Calculated properties

Cd$_2$HgZnTe$_4$ [Cm, No. 8] ([001]–[010] shear strain: +1.5%) was studied in DFT-r2SCAN, where its calculated direct band gap equals 0.719 eV.
Within DFT (LDA), Pb3Mg2Se5 [R-3m] (on the lattice of Pb3Cd2Se5) is found to have a calculated direct band gap of 0.593 eV.
Al$_3$PAsSb [P3m1, No. 156] was studied in SCAN, where its calculated direct band gap equals 1.080 eV.
As measured, Kr (solid, Fm-3m) at ambient pressure has a band gap of 11.61 eV. krypton [Fm-3m, No. 225] (P = 4 GPa) was studied in DFT (LDA), where its calculated direct band gap equals 7.200 eV.
AgIrS$_2$ [P-3m1, No. 164] (in the unit cell of NaIrS$_2$) was studied in evGW0@PBEsol, where its calculated direct band gap equals 0.968 eV.
Ag$_3$InP$_2$O$_8$ [C2/m, No. 12] ((001) biaxial strain, ε$_∥$ = +3%, ε$_⊥$ = 0) was studied in DFT-HSE06, where its calculated direct band gap equals 3.196 eV, its hole eff. mass (directional harmonic avg.) equals 2.472 m_0, its E$_{strained}$ − E$_{unstrained}$ equals 13.48 meV/atom and its mean in-plane stress (negative in compression) equals 5.675 GPa.
Within DFT-PBEsol, YSc$_3$In$_2$N$_6$ [Amm2, No. 38] ((001) plane strained biaxially by -1.2%) is found to have a calculated direct band gap of 0.800 eV.
Within HSE06+D3, C$_6$H$_4$F$_4$Br$_2$P$_2$ [P-1, No. 2] (P = 1.5 GPa) is found to have a calculated direct band gap of 3.820 eV.
Within GW (G₀W₀@LDA), Ba$_2$TlPCl$_2$ [P-6m2, No. 187] (-0.75% uniaxial strain parallel to [1-100]) is found to have a calculated direct band gap of 1.420 eV.
Hf$_3$Pt$_2$NiSi$_3$ [P3m1, No. 156] was studied in DFT-HSE06, where its calculated direct band gap equals 1.855 eV and its hole eff. mass (directional harmonic avg.) equals 0.460 m_0.
In the lab, C10H8 (P21/c) at ambient pressure shows a band gap of 5.0 eV (lower end of the quoted range of measured gaps). naphthalene (C$_{10}$H$_8$) (P = 1 GPa) was studied in DD-RSH-CAM, where its calculated direct band gap equals 5.285 eV.
As measured, K2Ti4O9 (C2/m) at ambient pressure has a band gap of 3.54 eV (optical absorption edge). K2Ti4O9 [C2/m] (at 16 GPa) was studied in DFT (LDA), where its calculated direct band gap equals 3.299 eV.
Measurements on SiO2 (P42/mnm) find an optical gap of 8.75 eV (single crystal, 290 K, optical absorption threshold). stishovite (silicon dioxide) was studied in DFT-HSE06, where its calculated direct band gap equals 7.780 eV and its ΔE relative to C2/m equals -48.45 meV/atom.
lanthanum tantalate [P-4m2, No. 115] was studied in mBJ, where its calculated direct band gap equals 3.910 eV.
Within DFT-r2SCAN, Lu$_2$AlNbO$_7$ [Cm, No. 8] is found to have a calculated direct band gap of 4.591 eV.
Within DFT-HSE06, K$_2$CdTiO$_4$ [I-4, No. 82] ([001]–[110] shear strain: +1.12%) (remark: doubtful: it relaxed to a cell whose proportions differ from the given one's by over 8%) is found to have a calculated direct band gap of 4.822 eV, a hole eff. mass (directional harmonic avg.) of 4.696 m_0, an E$_{strained}$ − E$_{unstrained}$ of 0.186 meV/atom and a τ$_{shear}$ of 0.300 GPa.